DFT results

Compound, Space group, Case, Method, Remark, Result, lab value
Cr2AlB2, Cmmm, under +1% of biaxial strain in the (100) plane (on the ordered crystal's own axes), GGA-PBEsol, -, density of states within about 0.4 eV of the Fermi level 0.519 states/eV per atom, -
lanthanum ruthenium aluminum boride (LaRu2Al2B), P4/mmm, "manganese substitutional on ruthenium, 1 in 8", GGA-PBEsol, -, density of states within about 0.4 eV of the Fermi level 0.486 states/eV per atom; net spin moment of the cell 0.024 μB; largest spin moment on one atom 0.028 μB, -
delafossite copper indium oxide, R-3m, "(10-10)-oriented surface, 4.8 Å film", GGA-PBEsol, -, mean distance to the nearest neighbour 1.870 Å; distance between the film's outermost nuclei 4.431 Å; shortest distance between two atoms 1.708 Å, -
lithium tantalum niobium oxide (Li2TaNbO6), R-3, "(11-20)-oriented surface, 7.7 Å film", GGA-PBE, -, electron affinity 4.3 eV, -
SnGeSi2O8, P1, -, rigid-ion Morse (force field), -, volume 18 Å³/atom, -
zirconium tin sulfide (ZrSnS4), Imma, -, PET-OMAD-S (machine-learned potential), -, volume 23 Å³/atom, -
ruthenium palladium nickel germanide (RuPd2NiGe2), P-4m2, "(001)-oriented surface, 13.0 Å film", GGA-PBE, -, mean distance to the nearest neighbour 2.497 Å; distance between the film's outermost nuclei 10.81 Å; shortest distance between two atoms 2.452 Å, -
Ga4Al2P5As, Pmm2, "Cd substituting for Ga (site 1 of 4), 25% Cd", WC, -, calculated widest gap near the Fermi level 1.034 eV; calculated gap between filled and empty levels 0.000 eV, -
Mg2Cd2CaZnO6, Cm, -, GGA-PBEsol, -, mean electron effective mass 0.25 m_e, -
Ni2B (dinickel boride), I4/mcm, "(101)-oriented surface, 8.0 Å film", WC, doubtful: it includes the strain energy of another functional's geometry, surface energy 2.6 J/m2, -
B4 magnesium oxide, -, -, PET-OMat-S (machine-learned potential), -, volume 12 Å³/atom, "MgO (Fm-3m): volume 9.35 Å³/atom (300 K, diffraction)"
WSTe, P-3m1, "isolated sheet, 2 layers", HSE06@PBE, -, calculated band gap 0.9 eV, -
gallium aluminum nitride (Ga2AlN3), Cm, "neutral aluminum on the gallium site (site 3 of 4), 24-atom cell, from the pure elements", GGA-PBEsol, -, formation energy -1.8 eV, -
Ca2CuO2Cl2 (calcium copper oxychloride), I4/mmm, "(100)-oriented surface, 5.7 Å film", AM05, doubtful, density of states within about 0.2 eV of the Fermi level 0.290 states/eV per atom, -
cesium sodium chloride (CsNaCl2), R-3m, "(11-20)-oriented surface, 8.9 Å film", GGA-PBE, -, ionization energy 5.9 eV, -
lead tin sulfide (PbSnS2), Amm2, "(010)-oriented surface, 10.2 Å film", HSE06@PBE, -, electron affinity 3.7 eV, -
monoclinic hafnium oxide, -, "(001)-oriented surface, 10.5 Å film", GGA-PBE, -, ionization energy 7.2 eV, -
Sc5N4P, I4/m, "(001)-oriented surface, 9.5 Å film", MACE-MPA-0 (machine-learned potential), -, surface energy 0.9 J/m2, -
indium gallium aluminum oxide (InGaAl2O6), P-3m1, "cadmium substitutional on aluminum, 1 in 8", GGA-PBEsol, -, substitution energy 7.5 eV, -
HfSn2 intermetallic, P6222, "(0001)-oriented surface, 10.1 Å film", r²SCAN, doubtful: it includes the strain energy of another functional's geometry, surface energy 1.3 J/m2, -
magnesium cadmium mercury telluride (MgCdHgTe3), Imm2, -, r²SCAN, -, calculated widest gap near the Fermi level 1.010 eV; calculated gap between filled and empty levels 1.010 eV, -
lithium aluminum gallium oxide (Li3Al2GaO6), P31m, "(10-10)-oriented surface, 13.9 Å film", r²SCAN, -, ionization energy 6.2 eV, -
Li2ClBr, P3m1, "(11-20)-oriented surface, 12.0 Å film", GGA-PBE, -, ionization energy 7.2 eV, -
iridium cobalt silicide (IrCoSi2), P21, "(001)-oriented surface, 18.5 Å film", HSEsol, -, work function 4.6 eV, -
tantalum niobium nitride (Ta2NbN3), P-62c, -, GGA-PBE, -, lowest optical phonon at the zone centre (negative if imaginary) 147.4 cm⁻¹, -
indium aluminum phosphide (InAl2P3), P3m1, "(11-20)-oriented surface, 4.0 Å film", DFT-LDA, -, ionization energy 6.1 eV, -
InAlAs2, P3m1, "(11-20) surface, 10.4 Å film", GGA-PBEsol, -, electron affinity 4.0 eV, -
rutile zinc fluoride, -, "(110)-oriented surface, 10.0 Å film", WC, -, surface energy 0.6 J/m2, -
Ta3NbN4, Cmm2, "neutral Nb-on-Ta antisite (site 1 of 2), 32-atom cell", GGA-PBE, -, calculated gap between filled and empty levels 0.000 eV, -
NaAgTiWO6, R3, -, MS2, doubtful, mean electron effective mass 1.02 m_e, -
barium scandium oxide (Ba3Sc2O6), I4/mmm, "(101)-oriented surface, 12.1 Å film", HSE, -, calculated band gap 4.0 eV, -
palladium nickel silicide (PdNiSi2), Pmc21, -, GGA-PBEsol, -, volume 13 Å³/atom, -